At the r2SCAN+rVV10 level, orthorhombic CaCu2S2 (space group Pnnm, No. 58) shows a mean atomic volume of 18 A^3/atom.
At the PBE level, orthorhombic TaPt2 (space group Cmcm, No. 63) shows a mean atomic volume of 16 A^3/atom. Experiment gives it a volume of 15.90 Å³/atom (diffraction).